[DFT-PBEsol] Pt7Pd (Fm-3m), at 12 GPa: density of states within about 0.2 eV of the Fermi level = 1.713 states/eV per atom
[r2SCAN+D4] C6H4BrNO (P21), at 8 GPa: hole mass (harmonic mean over directions) = 2.196 m_e
[PET-OMat-S (machine-learned potential)] Mg₂Sc₂Mn (No. 139): volume = 21 Å³/atom
[optPBE-vdW] Ga₂B₅N₆P (No. 160), (0001) biaxial strain, ε = +2%: calculated band gap = 0.3 eV
[DFT-PBEsol] LaCoSn (No. 129): energy of formation = -0.5 eV/atom
[optPBE-vdW] Ti3Ru2In3 (P-62m): energy of formation = -0.3 eV/atom
[CHGNet 0.3.0 (machine-learned potential)] M-diniobium pentoxide, +2% [110] uniaxial strain: energy relative to the unstrained cell = 3.795 meV/atom, uniaxial stress, positive in tension = 3.967 GPa
[DFT-r2SCAN] FeCo₂Ga (No. 225), under an applied pressure of 6 GPa: net moment = 1.3 μB/atom; vs lab value: FeCo2Ga (Fm-3m) at ambient pressure: net moment = 1.26 μB/atom
[DFT (LDA)] LaSH (No. 187), under an applied pressure of 6 GPa: mean electron mass = 0.34 m_e
[r2SCAN-L] Ge₆SnSSe₆ (No. 160): calculated band gap = 0.3 eV
[DFT-PBEsol] La₂TbAg (No. 44) (remark: not the ground state): density of states within about 0.2 eV of the Fermi level = 2.756 states/eV per atom, mean Fermi velocity = 1.143 10⁵ m/s, spin polarisation near the Fermi level = -58.83 %, largest spin moment on one atom = 5.929 μB, energy relative to the I4/mmm structure = 21.38 meV/atom
[DFT-HSE06] SbAs₃Te₆ (No. 11), (001) biaxial strain, ε = +1.2%: lattice constant a = 12.02 Å, lattice constant b = 4.121 Å, lattice constant c = 13.60 Å, density = 5.703 g/cm³, mean distance to the nearest neighbour = 2.717 Å, shortest distance from Te to its first shell of neighbours = 2.598 Å
[optB88-vdW] cadmium gallium oxide (No. 111): mean electron mass = 0.24 m_e
[DFT (LDA)] Re₃S₄Se₂ (No. 156): density of states within about 0.2 eV of the Fermi level = 0.972 states/eV per atom
[HISS] C₈H₁₀N₂ (No. 14), under an applied pressure of 4 GPa: calculated band gap = 7.8 eV
[r2SCAN+rVV10] Cs₂NiF₄ (No. 139): mean electron mass = 7.80 m_e